HfTa4W5 [P4/mmm] / PET-OMAD-S (machine-learned potential) / E_form 0.0 eV/atom
zirconium niobium molybdenum carbide (ZrNb2MoC4) [R-3m] / PBEsol / E_form -0.5 eV/atom
intermetallic Cd3NbAu4 [P4/mmm], lattice parameters set to Mg3NbAu4 values / mTASK / DOS within ~0.2 eV of E_F 0.339 states/eV per atom
bcc Rh / r2SCAN / Fermi-surface average of v_F 4.350 10⁵ m/s / spin polarization near E_F -35.92 % / energy relative to the face-centred cubic (fcc) structure 328.6 meV/atom
aluminum gallium arsenide (Al4GaAs5) [I-4] / PBEsol / harmonic mean of the directional hole effective masses 0.204 m_e
C50H60N4S2 [P-1] / r²SCAN+D4 (remark: doubtful: the cell isn't fully relaxed) / average volume per atom 9 Å³/atom [observed: volume = 9.71 Å³/atom (293 K, diffraction)]
molybdenum chromium silicide (Mo4CrSi3) [I4/mcm], +0.5% equibiaxial strain in (100) / GAM / DOS within ~0.4 eV of E_F 0.739 states/eV per atom
tantalum vanadium selenide (TaVSe5) [P-1] / r2SCAN (remark: doubtful: it includes the strain energy of another functional's geometry) / E_form -0.6 eV/atom